Calculated properties

According to PET-OMAD-S (machine-learned potential), monoclinic ordered LiIn2BiSe0.5S1.5 [C2, monoclinic] has a volume of 27.4 Å³/atom.
At the SCAN+rVV10 level, the (100) surface of orthorhombic NbCo5 [Cmmm, orthorhombic] (7.1-Å-thick slab) shows a density of states within about 0.2 eV of the Fermi level of 0.619 states/eV per atom, a spin polarisation near the Fermi level of -12.76 % and a largest spin moment on one atom of 1.845 μB.
At the r2SCAN+SOC level, the (010) surface of monoclinic TaNbMoP3 [Cm, monoclinic] (4.9-Å-thick slab) shows a density of states within about 0.2 eV of the Fermi level of 0.399 states/eV per atom.
At the r2SCAN+rVV10 level, the Mn_Na defect (site 2 of 2) in rhombohedral Na2YInI6 [R3, rhombohedral] (1-in-6 replacement) shows a computed widest gap near the Fermi level of 1.665 eV and a computed gap between filled and empty levels of 1.003 eV.
According to DFT (LDA), the (001) surface of orthorhombic Ir2Rh [Immm, orthorhombic] (12.1-Å-thick slab) has a density of states within about 0.2 eV of the Fermi level of 1.407 states/eV per atom.
Experimentally, BaRu4Sb12 (Im-3) has a = 9.315 Å (filled skutterudite). At the DFT-PBEsol level, skutterudite BaRu4Sb12 shows a lattice constant a of 9.305 Å.
At the PET-OMat-S (machine-learned potential) level, a neutral In vacancy in Zr2PtPdCu2In2 [P-4m2] (32-atom cell, from the pure elements) shows a formation energy of 1.32 eV.
At the PET-OMAD-S (machine-learned potential) level, a 2D form of monoclinic Ti2Sn3SSe9 [Cm, monoclinic] (1L nanosheet) (remark: doubtful: it includes the strain energy of another functional's geometry) shows a formation energy of -0.59 eV/atom.
According to DFT (LDA), monoclinic Rb2TcBr2I4 [C2/m, monoclinic] has a density of states within about 0.2 eV of the Fermi level of 1.330 states/eV per atom.
Experimentally, undoped Mg2SiO4 (forsterite, Pnma) has a band gap of 8.7 eV (300 K, normal-incidence specular reflectance). According to AM05, the Sb_Si defect in trigonal dimagnesium silicate [P-3m1, trigonal] (1-in-6 replacement) has a computed widest gap near the Fermi level of 2.373 eV and a computed gap between filled and empty levels of 0.165 eV.
According to PBEsol+U, the Cl_F defect in elpasolite-type K2LiFeF6 (1-in-24 replacement) has a net spin moment of the cell of 20 μB and a largest spin moment on one atom of 4.271 μB.
At the DFT-PBEsol level, monoclinic KRb2Tl3I6 [C2/m, monoclinic] (remark: doubtful: it relaxed to a cell whose proportions differ from the given one's by over 8%) shows a formation energy of -1.18 eV/atom.
At the BEEF-vdW level, the (100) surface of tetragonal Ag2CuSbSe4 [I-42m, tetragonal] (5.7-Å-thick slab) (remark: doubtful: it includes the strain energy of another functional's geometry) shows a surface energy of 0.37 J/m2.
According to HISS, cubic dititanium carbide has a density of states within about 0.4 eV of the Fermi level of 0.343 states/eV per atom.
According to DFT-HSE06, the (110) surface of monoclinic TiV5 [C2/m, monoclinic] (3.6-Å-thick slab) has a computed band gap of 0.00 eV.
At the N12-SX level, rhombohedral CaNi4O8 [R-3m, rhombohedral] (remark: doubtful) shows a computed widest gap near the Fermi level of 1.289 eV.
At the B3PW91 level, vanadium substituting for germanium in orthorhombic zinc germanium dinitride [Pna2_1, orthorhombic] (1-in-8 replacement) shows a computed gap between filled and empty levels of 2.653 eV, a net spin moment of the cell of 1 μB and a largest spin moment on one atom of 0.964 μB.
According to PET-MAD-S 1.6+D3(BJ) (machine-learned potential), the C_N defect (next to 1 Al, 3 Sc and 2 Y) in monoclinic YSc4AlN6 [Cm, monoclinic] (1-in-12 replacement) has a substitution energy of 4.15 eV.
At the DFT-PBEsol level, the (101) surface of tetragonal YSc4Pd5 [P4/mmm, tetragonal] (9.8-Å-thick slab) shows a surface energy of 1.69 J/m2.
At the mBEEF level, AuAg5In2 [Pbam] shows a density of states within about 0.4 eV of the Fermi level of 0.277 states/eV per atom.
According to AM05, the (11-20) surface of rhombohedral LaZnAsN [R3m, rhombohedral] (7.9-Å-thick slab) has a density of states within about 0.2 eV of the Fermi level of 0.676 states/eV per atom.
At the DFT-PBEsol level, the (110) surface of tetragonal MnFe3 [P4/mmm, tetragonal] (5.9-Å-thick slab) (remark: doubtful) shows a mean distance to the nearest neighbour of 2.380 Å, a distance between the film's outermost nuclei of 3.946 Å and a shortest distance between two atoms of 2.351 Å.
According to DFT-PBEsol, WPt3 [P63/mmc] has a computed band gap of 0.00 eV.
According to DFT-r2SCAN, the neutral Sr_Hf defect in rhombohedral strontium hafnium oxide [R-3c, rhombohedral] (supercell size: 40 atoms) has a net spin moment of the cell of 2 μB and a largest spin moment on one atom of 0.244 μB.
At the DFT-HSE06 level, S substituting for O (site 1 of 4) in KLiCd3O4 [Cm] (1 in 12) shows a computed widest gap near the Fermi level of 1.999 eV and a computed gap between filled and empty levels of 1.999 eV.
Measurements on Cd2V2O7 (C2/m) find a = 7.088, b = 9.091, c = 4.963 Å (on the paper's own axes). At the DFT-HSE06 level, Cd2V2O7 [C2/m] shows a density of 4.672 g/cm³, a mean distance to the nearest neighbour of 1.792 Å, a lattice constant a of 7.099 Å, a lattice constant b of 9.075 Å, a lattice constant c of 4.984 Å and a β of the conventional cell of 103.8 °.
According to DFT-r2SCAN, the neutral H_i defect in cubic perovskite cesium manganese trichloride (supercell size: 30 atoms) has a largest shift of a host atom of 0.463 Å.
According to r2SCAN+SOC, Ti substituting for Zr in Zr2Co [I4/mcm] (1 in 16) (remark: doubtful: it includes the strain energy of another functional's geometry) has a substitution energy of 0.14 eV.
According to MACE-MPA-0 (machine-learned potential), a neutral Co-on-Al antisite (next to 3 Al, 12 Co and 1 Ti) in TiWCo8Al2 [P3m1] (36-atom cell, from the pure elements) has a formation energy of 0.99 eV.
According to DFT-r2SCAN, the Ga_Al defect in tetragonal TaCu2Al [P4mm, tetragonal] (1-in-8 replacement) has a density of states within about 0.4 eV of the Fermi level of 0.358 states/eV per atom.
At the optB88-vdW level, the (11-20) surface of InGaAsSb [P3m1] (4.3 Å film) shows an electron affinity of 3.69 eV.
At the EAM (force field) level, orthorhombic TaTi2Fe [Ama2, orthorhombic] (remark: doubtful: it relaxed to a cell whose proportions differ from the given one's by over 8%) shows a bulk modulus of 145 GPa.